stibnite Sb2S3: calculated and measured properties

Debye temperature
- expt.: 310 K (orthorhombic)
- calculated, r2SCAN0: 192 K
- calculated, GGA-PBEsol: 214 K
- calculated, vdW-DF3-opt2: 216 K
- calculated, GGA-PBE: 132 K
- calculated, AM05: 177 K
- calculated, LDA: 233 K
- calculated, BEEF-vdW: 154 K
- calculated, PBE0: 181 K
- calculated, MS2: 203 K
- calculated, revPBE+D3: 255 K
- calculated, SCAN: 176 K
- calculated, r2SCANh: 195 K
- calculated, HSE06+D3: 250 K
- calculated, r²SCAN: 180 K

Volume
- expt.: 24.16 Å³/atom (diffraction)
- expt.: 24.36 Å³/atom (diffraction)
- calculated, GGA-PBEsol: 23.62 Å³/atom
- calculated, LDA: 22.77 Å³/atom
- calculated, PBE0: 26.18 Å³/atom
- calculated, rev-vdW-DF2: 24.23 Å³/atom
- calculated, B3LYP: 30.76 Å³/atom
- calculated, PBE+D3(BJ): 23.41 Å³/atom
- calculated, optB86b-vdW: 24.34 Å³/atom
- calculated, HSE06: 26.14 Å³/atom
- calculated, AM05: 24.72 Å³/atom
- calculated, vdW-DF3-opt2: 24.21 Å³/atom
- calculated, PET-OMAD-S+D3(BJ) (machine-learned potential): 21.76 Å³/atom
- calculated, r2SCANh: 25.91 Å³/atom
- calculated, r²SCAN: 25.99 Å³/atom
- calculated, GGA-PBE: 26.62 Å³/atom